In$_2$AlGaSe$_4$ (P1), (010) plane strained biaxially by -0.8% by PET-OMAD-S (machine-learned potential) → strain-induced change in total energy 0.577 meV per atom, mean in-plane stress σ$_∥$ (positive = tensile) -0.440 GPa
C$_6$H$_4$N$_2$O (P2$_1$/c), external pressure of 0.5 GPa by mTASK → calculated direct gap E$_g$,dir 3.312 eV
CaCoNiPb2 (P42/mmc) by MACE-MPA-0 (machine-learned potential) → average volume per atom 23 A^3/atom
cubic Mg$_2$Ge by DFT-PBEsol → arithmetic mean of the Voigt and Reuss shear moduli 43.37 GPa, isotropic Young's modulus in the Voigt–Reuss–Hill (VRH) scheme 102.2 GPa, second-order elastic constant C$_{11}$ 112.4 GPa, second-order elastic constant C$_{12}$ 23.26 GPa, second-order elastic constant C$_{44}$ 42.60 GPa, ν$_H$ 0.178 [lab value: shear modulus = 46.9 GPa (single crystal, isotropic average of measured single-crystal elastic constants), C11 = 118 GPa (single crystal, 298 K, adiabatic), C12 = 23 GPa (sound velocities), C44 = 46.5 GPa (sound velocities)]
AgCu (P4/mmm), +2% uniaxial strain along [100], other dimensions held by hybrid DFT (HSE06) → N(E) within ~0.2 eV of E$_F$ 0.229 states/eV per atom
Ge3Si4C3 (R3m), at 4.5 GPa by DFT (r2SCAN) → calculated band gap 0.0 eV
Y$_3$AlO$_6$ (R$\bar{3}$), external pressure of 9 GPa by hybrid DFT (HSE06) → calculated band gap 6.4 eV
Zr$_2$FeN (P6$_3$/mmc) by DFT (r2SCAN) (remark: doubtful; without LO-TO splitting) → maximum zone-center phonon frequency (no LO-TO splitting) 463 1/cm